First-principles data

orthorhombic zirconium titanate (100) surface [Pmma], 9.7 Å thick film; r²SCAN+D3(BJ); computed electronic band gap 2.64 eV; vs observed: bulk ZrTiO4 (alloy, Pbcn): band gap 3.65 eV (diffuse reflectance at room temperature)
CuPt-ordered AlInP2, (0001) biaxial strain ε = -2.4% (a {111} plane of the underlying cubic structure); GGA-PBEsol; a 3.913 Å; c-axis lattice parameter 19.95 Å
α′-gallium sesquisulfide (010) surface [Cc], 12.8 Å thick film; GGA-PBEsol; surface formation energy 0.52 J m-2
monoclinic SnSiO4 [P2_1], N replacing O (site 1 of 4), sublattice concentration 1/16; GGA-PBEsol; net μ_spin per cell 1 Bohr magnetons
wurtzite aluminum arsenide (11-20) surface [P6_3mc], 10.0 Å thick film; HSE; ionization energy 5.92 eV; vs observed: AlAs (F-43m): ionisation energy 6 eV
monoclinic Mo4S5Te2Se [Pm]; LDA; volume per atom 19.2 Å3/atom
Mo3ReTe8 [Pmm2], Sb substituting for Te (site 4 of 4), 6.25% Sb; rVV10; average DOS within approximately ±0.4 eV of the Fermi level 0.461 states/eV per atom
In2GaP3 [Imm2], (010) surface, 6.1 Å film; GGA-PBEsol; ionization energy 5.04 eV
ilmenite-type lithium tantalate (11-20) surface, 5.3 Å thick film; AM05; E_vac − E_CBM 2.93 eV
stishovite (silicon dioxide), (100) face, 19.0 Å thick film; HSE06@PBE; computed smallest valence-to-conduction band gap at the same k-point 6.392 eV; vs observed: bulk SiO2 (P42/mnm): optical gap 8.75 eV (single crystal, 290 K, optical absorption threshold)
ZrMoN2 [P-6m2], neutral H interstitial, 32-atom cell; GGA-PBEsol; average DOS within approximately ±0.4 eV of the Fermi level 0.414 states/eV per atom
hexagonal palladium(II) selenide (11-20) surface [P6_3/mmc], 7.6 Å thick film; GGA-PBE (remark: doubtful: it includes the strain energy of another functional's geometry); surface formation energy 0.47 J m-2
monoclinic Pb3Ge8C [Pm]; WC; average DOS within approximately ±0.4 eV of the Fermi level 0.311 states/eV per atom
rhombohedral ZnGePAs (11-20) surface [R3m], 5.9 Å thick film; GGA-PBEsol; WF 5.25 eV
rhombohedral AlInMgO4 [R3m]; GGA-PBEsol; m_h* (harmonic average over directions) 2.507 m₀; Hill-averaged shear modulus G_H 67.34 GPa; Hill Young's modulus E_H 178.1 GPa; elastic stiffness c11 255.5 GPa; elastic stiffness c12 132.2 GPa
Sn4GeS3Te2 [R3m]; GGA-PBEsol; a 4.159 Å; c-axis lattice parameter 51.18 Å; density ρ 5.841 g/cm^3; mean nearest-neighbour distance 2.859 Å; shortest interatomic distance 2.797 Å
η-Ni3Ti (0001) surface, 18.5 Å thick film; r²SCAN; WF 5.10 eV
Ga4PAs2Sb [Cm]; GGA-PBE; a 13.61 Å; lattice parameter b 4.106 Å; c-axis lattice parameter 7.114 Å; density ρ 4.934 g/cm^3; mean nearest-neighbour distance 2.459 Å; conventional unit cell angle β 100.0 degrees
orthorhombic TaAlLi4O6 (010) surface [Amm2], 10.3 Å thick film; HSE06@PBE; ionization energy 6.39 eV
trigonal VZrHfN3 (11-20) surface [P3m1], 7.9 Å thick film; r²SCAN (remark: doubtful: it includes the strain energy of another functional's geometry); surface formation energy 2.59 J m-2
Ba2LaTaO6 [R-3], W substituting for Ta, 1 in 4; HSE; computed widest DOS gap near the Fermi level E_F 3.338 eV; computed E_gap (HOMO-LUMO) 0.747 eV; largest on-site spin moment 0.366 Bohr magnetons
trigonal Al2Ni9Ge [P-3m1]; r²SCAN (remark: doubtful); average DOS within approximately ±0.4 eV of the Fermi level 0.621 states/eV per atom; spin polarisation of the electronic states near the Fermi level -44.65 %
Li [Fm-3m]; r²SCAN; average DOS within approximately ±0.2 eV of the Fermi level 0.457 states/eV per atom; average v_F 8.794 10⁵ m/s
monoclinic Ti4GeSi7 [C2], Al replacing Si (site 5 of 5), dopant: Al, 7.14%; GGA-PBEsol; average DOS within approximately ±0.4 eV of the Fermi level 0.407 states/eV per atom